crystal; space group; functional; remark; result; expt.
tetragonal LiFe4Al8; I4/mmm; r²SCAN; -; V/N 14 Å3/atom; -
monoclinic antimony monoiodide (SbI); C2/m; HSE; -; calculated direct band gap 1.34 eV; -
orthorhombic Pt4B; Pmma; r²SCAN; -; magnetization M 0.0 μ_B/atom; -
monoclinic MnVO3; Cc; r2SCAN+rVV10; -; "largest site-resolved magnetic moment 3.33 Bohr magnetons; magnetization 0.00 T; ferromagnetic stabilization energy relative to the lowest competing magnetic order -10 meV per magnetic atom"; -
SnTe; Pnma; r2SCAN+rVV10; -; formation energy from the elements -0.3 eV atom⁻¹; SnTe (Fm-3m): formation enthalpy -60.67 kJ/mol (298 K, mass spectrometry of the vapour)
trigonal GeI; P-3m1; r2SCAN+rVV10; -; V/N 34 Å3/atom; -
HfRhPt; P4/nmm; r²SCAN; -; magnetization M 0.0 μ_B/atom; -
cubic NaTl2InF6; Fm-3m; PBE0; -; "calculated direct band gap 6.30 eV; density 6.53 g/cc; decomposition energy (negative if stable) -20 meV per atom"; -
orthorhombic CaLaCuS3; Pmmn; HSE; -; calculated direct band gap 0.82 eV; -
tetragonal SrMn3O4; I-42m; r2SCAN+U; the magnetic order is undecided; "largest site-resolved magnetic moment 4.00 Bohr magnetons; magnetization 0.00 T; ferromagnetic stabilization energy relative to the lowest competing magnetic order -95 meV per magnetic atom"; -
TlFeS2; C2/m; GGA-PBE; -; V/N 25 Å3/atom; volume 23.69 Å³/atom (diffraction)
hexagonal Ca2Mg3In; P63/mmc; r²SCAN; -; "density 2.74 g/cc; decomposition energy (negative if stable) -26 meV per atom; E_coh 2.24 eV atom⁻¹; density of states at the Fermi energy 0.44 per eV per atom"; -